{"compound": "As4S3", "space_group": "Pnma", "method": "HSE06+D3", "volume [Å³ per atom]": 24.3, "observed": "volume = 26.28 Å³/atom (diffraction)"}
{"compound": "V4Mo3Tc", "space_group": "R-3m", "system": "(11-23) surface plane", "method": "DFT-r2SCAN", "electron work function [eV]": 4.15}
{"compound": "Ba8Sr7Ca8GdTaMo7O48", "space_group": "P1", "method": "DFT-r2SCAN", "rigidity modulus [GPa]": 57, "Young's modulus (Y) [GPa]": 149}
{"compound": "MnRu2Ga3", "space_group": "C2", "method": "DFT-r2SCAN", "bulk modulus [GPa]": 172}
{"compound": "Na16Hg3Te8", "space_group": "R-3m", "method": "DFT-r2SCAN", "volume [Å³ per atom]": 30.0}
{"compound": "Ba15Sc16Ir4O45", "space_group": "P1", "method": "DFT-HSE06", "calculated band gap including spin-orbit coupling [eV]": 2.95}
{"compound": "PaPdGa4Sn", "space_group": "P4/mmm", "system": "(001) surface", "method": "DFT-r2SCAN", "CO adsorption energy (r2SCAN) [eV]": -0.99}
{"compound": "Na3Li2Cu5O6F2", "space_group": "P2_1/m", "method": "DFT-r2SCAN", "rigidity modulus [GPa]": 29, "Young's modulus (Y) [GPa]": 73}
{"compound": "HgB4O7", "space_group": "Pmn2_1", "method": "DFT-HSE06", "calculated Eg (direct) [eV]": 3.70, "calculated band gap including spin-orbit coupling [eV]": 3.53}
{"compound": "TlBO2", "space_group": "R-3c", "method": "DFT-r2SCAN", "bulk modulus [GPa]": 31}
{"compound": "Mg2Cr3N5", "space_group": "R-3m", "system": "pH: 7", "method": "a Pourbaix diagram (r2SCAN, with tabulated energies of ions and oxides)", "Pourbaix decomposition energy at pH 7 and 0 V [eV atom⁻¹]": 1.26, "mole fraction of constituent elements other than O and H leached or evolved as gas at 0 V, pH 7 [%]": 70, "volume of oxygen-bearing solid decomposition products relative to the original volume at 0 V and pH 7": 0.8}
{"compound": "YZr3N4", "space_group": "R-3m", "method": "DFT-r2SCAN", "D_calc [g/cm^3]": 6.90, "E_hull (compound itself excluded from the hull) [meV atom⁻¹]": 13, "atomization energy per atom [eV atom⁻¹]": 6.99, "D(EF) [per eV per atom]": 0.29}
{"compound": "Y2MgNiO6", "space_group": "P2_1/c", "method": "DFT-r2SCAN", "bulk modulus [GPa]": 181}
{"compound": "Ba3Ag2O5", "space_group": "Pbca", "method": "DFT-HSE06", "calculated Eg (direct) [eV]": 1.68}
{"compound": "YZrRe2Os2", "space_group": "C2/m", "system": "(101) surface plane", "method": "DFT-r2SCAN", "electron work function [eV]": 3.89}
{"compound": "TcPd6Au", "space_group": "C2/m", "system": "(001) surface", "method": "RPBE", "DFT (RPBE) adsorption energy for H* [eV]": -0.35, "OH adsorption energy (RPBE) [eV]": 0.57, "ΔE(*H) − ΔE(*OH) (GGA-RPBE) [eV]": -0.92}
{"compound": "LiIn5Se4S4", "space_group": "F-43m", "method": "HSE06 with spin-orbit coupling", "calculated E_gap [eV]": 1.22}
{"compound": "CaZnPbAs2", "space_group": "R3m", "method": "rev-vdW-DF2", "volume [Å³ per atom]": 25.9}
{"compound": "Sr2GeAs4", "space_group": "I-42d", "method": "DFT-r2SCAN", "enthalpy of formation [eV atom⁻¹]": -0.76}
{"compound": "alpha-NbO2", "space_group": "I41/a", "method": "DFT-r2SCAN", "enthalpy of formation [eV atom⁻¹]": -2.79, "observed": "formation enthalpy = -812 kJ/mol (298 K)"}
{"compound": "BaMgH3F", "space_group": "Pnma", "method": "r2SCAN0", "calculated E_gap [eV]": 5.24}
{"compound": "CaMo3S4", "space_group": "P-1", "method": "DFT-r2SCAN", "magnetic moment [μ_B/atom]": 0.00}
{"compound": "Ba4Mo3Se7", "space_group": "Fm-3m", "method": "DFT-r2SCAN", "volume [Å³ per atom]": 29.6}
{"compound": "TaTeCl3", "space_group": "P2/c", "method": "DFT-r2SCAN", "D_calc [g/cm^3]": 4.80, "E_hull (compound itself excluded from the hull) [meV atom⁻¹]": 22, "atomization energy per atom [eV atom⁻¹]": 4.06}
{"compound": "SrCaCoAlO5", "space_group": "P2_12_12_1", "method": "DFT-r2SCAN", "D_calc [g/cm^3]": 4.34, "atomization energy per atom [eV atom⁻¹]": 5.63}
{"compound": "Nb3TeI7", "space_group": "P3m1", "method": "r2SCAN+rVV10", "calculated E_gap [eV]": 0.62}
{"compound": "Mg2NbN3", "space_group": "C2/m", "method": "DFT-HSE06", "calculated Eg (direct) [eV]": 2.17, "calculated band gap including spin-orbit coupling [eV]": 1.76}
{"compound": "Fe7Ga3", "space_group": "C2/m", "system": "(100) surface plane", "method": "DFT-r2SCAN", "surface energy [J m-2]": 1.81}
{"compound": "Ru2TiSb", "space_group": "I4/mmm", "system": "(112) surface", "method": "DFT-r2SCAN", "surface energy [J m-2]": 1.31}
{"compound": "Fe5Co2Ga", "space_group": "P4/mmm", "method": "DFT-r2SCAN", "D_calc [g/cm^3]": 8.23, "E_hull (compound itself excluded from the hull) [meV atom⁻¹]": 70, "atomization energy per atom [eV atom⁻¹]": 4.56, "D(EF) [per eV per atom]": 0.59}
{"compound": "Y2HfGeN2", "space_group": "P6_3/mmc", "method": "DFT-HSE06", "calculated E_gap [eV]": 0.00}
{"compound": "BaRhPdInPb", "space_group": "P4/nmm", "system": "(112) surface plane", "method": "DFT-r2SCAN", "electron work function [eV]": 3.58}